When Sn$_4$Pd$_{10}$CoMn$_5$ in No. 166 is calculated with DFT-PBE, the magnetization M is 1.15 μB per atom. When 4H-ZnS in P63mc (-1.5% biaxial strain in the (0001) plane) is calculated with DFT-PBE, the static ε$_r$ is 9.0. Experiment gives unstrained ZnS (cubic, F-43m) a static permittivity of 8.32. We ran PBE+D3 on a free-standing 2D crystal of GaInTe$_2$ (remark: doubtful) and found that its CBM depth below vacuum is 4.14 eV. We ran DFT-PBEsol on TiSi$_3$O$_8$ in No. 143 and found that its average volume per atom is 17.7 A^3/atom. We ran MACE-MPA-0+D3(BJ) (machine-learned potential) on α-TiNBr in Pmmn (-3% uniaxial strain along [001]) (remark: without LO-TO splitting) and found that its maximum zone-center phonon frequency (no LO-TO splitting) is 581 1/cm. When β-Sn$_3$N$_4$ is calculated with MACE-MPA-0+D3(BJ) (machine-learned potential), the average volume per atom is 16.8 A^3/atom. When CSi9 in I-4m2 is calculated with DFT-PBE (remark: doubtful: it includes the strain energy of another functional's geometry), the formation energy from the elements is 0.17 eV atom⁻¹. When SrFe2HfO6 in P4/mmm is calculated with DFT-PBE, the magnetization M is 0.45 μB per atom. When MoNbS$_4$ in No. 187 is calculated with DFT (LDA), the average DOS within approximately ±0.2 eV of the Fermi level is 0.427 states/eV per atom. When Mg2ZnSn2 in P2/c is calculated with RPBE (remark: doubtful), the average DOS within approximately ±0.2 eV of the Fermi level is 0.360 states/eV per atom. When Pd$_2$SrAs$_2$ in No. 139 (at 4 GPa) is calculated with PET-MAD-S 1.6 (machine-learned potential) (remark: without LO-TO splitting), the maximum zone-center phonon frequency (no LO-TO splitting) is 223 1/cm. When BeSrF4 in Pmmn is calculated with rev-vdW-DF2, the electron effective mass m* is 0.57 m₀. When Li$_2$CO$_3$ in No. 15 is calculated with hybrid DFT (HSE06), the calculated bandgap is 6.94 eV. Experimentally, it has an optical gap of 7.5 eV (roughly, between 7.1 and 7.6 eV by the onset's assumed shape, at 295 K, by reflection electron energy loss spectroscopy). We ran revTPSS on PtGe2 in Cmce and found that its average DOS within approximately ±0.4 eV of the Fermi level is 0.319 states/eV per atom. When V$_3$NbO$_8$ in No. 12 is calculated with DFT-PBEsol, the formation energy from the elements is -2.54 eV atom⁻¹. When MnCoBO$_4$ in No. 14 is calculated with PBE+U, the largest single-site spin moment (m$_{max}$) is 3.930 Bohr magnetons.